Calculated properties

Q: What does MS2 give for Br1 In1 Sb2 Se4 (C2/m)?
A: The lattice constant a is 21.160 Å, the lattice constant b is 4.010 Å, the lattice constant c is 12.164 Å and the cell angle β is 119.86 degrees.
Measurements on it find a = 20.772, b = 4.002, c = 11.939 Å (293 K, X-ray diffraction, on the paper's own axes).

Task: estimate the B3LYP result for Ba8 S15 Sn4 (Pca2₁) (on the r2SCAN+rVV10 structure).
Answer: theoretical least direct gap 3.26 eV
Experiment gives it a band gap of 2.31 eV (orthorhombic).

Task: estimate the RPBE result for A15 Nb₃Pb.
Answer: volume 19.7 Å³/atom
As measured, Nb3Pb (Pm-3n) has a volume of 18.30 Å³/atom (diffraction).

Q: What does MS2 give for rock-salt NaF?
A: The isotropic shear modulus is 33.6 GPa, the isotropic Young's modulus is 82.7 GPa, the isotropic Poisson's ratio is 0.232, the elastic constant C11 is 110 GPa, the elastic constant C12 is 22.2 GPa and the elastic constant C13 is 22.2 GPa.
When it is measured, the shear modulus is 30.7 GPa, the Young's modulus is 76 GPa, the Poisson's ratio is 0.24 (single crystal, 300 K, isotropic average of handbook single-crystal elastic constants), the C11 is 97 GPa and the C12 is 24.3 GPa (300 K).

Q: What does PBE0 give for In2 S5 Zn2 (R3m)?
A: The theoretical band gap is 1.42 eV.
Experimentally, it has a band gap of 2.65 eV (IIIa, 77 K, direct, E perpendicular to c, reflection).

Task: estimate the HLE17 result for mixed-valence perovskite CsAuI₃ (on the r2SCAN+rVV10 structure).
Answer: theoretical least direct gap 0.43 eV
In the lab, it shows a band gap of 1.31 eV.

Task: estimate the HSE06+D3 result for InVO₄-III.
Answer: elastic constant C33 160 GPa, elastic constant C44 51.7 GPa and elastic constant C66 37.9 GPa

Task: estimate the r2SCAN-L result for B1 Co2 (I4/mcm).
Answer: formation energy -0.20 eV/atom

Task: estimate the r2SCANh result for Sr5Nb4O15 (P-3c1) (remark: of the electrons alone, at long wavelengths).
Answer: refractive index 2.07 and birefringence 0.129

Q: What does HISS give for Cl1 Na3 O4 W1 (P4/nmm) (on the r2SCAN structure)?
A: The theoretical least direct gap is 7.12 eV.

Q: What does HSE06 give for Cl3 Ga1 (C2/m)?
A: The theoretical least direct gap is 5.85 eV.

Q: What does HSE06+D3 give for pyrite FeS₂?
A: The theoretical least direct gap is 2.57 eV.

Task: estimate the PBEsol result for Ag4 O7 V2 (Pbca) (remark: it relaxed far from the starting structure).
Answer: formation energy -1.29 eV/atom

Task: estimate the rVV10 result for orthorhombic perovskite NaMnF₃ (remark: in its own antiferromagnetic order).
Answer: net magnetic moment 0.00 μB/atom

Task: estimate the HSE06 result for InGaO₃ II.
Answer: theoretical least direct gap 3.51 eV
Measurements on InGaO3 (β-Ga2O3 type, C2/m) find a band gap of 3.3 eV (approximate).

Q: What does SCAN give for AlB2-type YB₂ (P6/mmm)?
A: The formation energy is -0.60 eV/atom.

Task: estimate the PBE+D3 result for I1 O7 Sb5 (P2₁/c).
Answer: formation energy -1.22 eV/atom

Task: estimate the r2SCAN+D3 result for B27 FeB.
Answer: lattice constant a 5.459 Å, lattice constant b 2.917 Å and lattice constant c 4.033 Å
Experiment gives FeB (Pnma) a = 5.502, b = 2.948, c = 4.06 Å (300 K, diffraction, on the paper's own axes).

Task: estimate the PET-OMat (a learned potential that was trained on PBE), at its own relaxed structure and not DFT's result for monoclinic HfO2 (P21/c).
Answer: formation energy -3.55 eV/atom
Experiment gives it a formation enthalpy of -1145 kJ/mol (298 K, Barin thermochemical tables).

Task: estimate the r2SCANh result for B12 H10 O24 Zn1 (P2₁/c).
Answer: theoretical least direct gap 7.52 eV

Task: estimate the MS2 result for LaTi2Al20 (Fd-3m).
Answer: net magnetic moment 0.00 μB/atom

Task: estimate the HSEsol result for Cd1 Sb1 (Pbca).
Answer: theoretical least direct gap 0.81 eV

Q: What does DD-RSH-CAM with spin-orbit coupling give for wurtzite ZnO (on the r2SCAN structure)?
A: The theoretical band gap is 3.92 eV.
Experiment gives it a band gap of 3.37 eV (300 K).

Q: What does r2SCAN+rVV10 give for Mn1 O3 Tb1 (Pnma)?
A: The volume is 11.2 Å³/atom.
As measured, it has a volume of 11.43 Å³/atom (diffraction).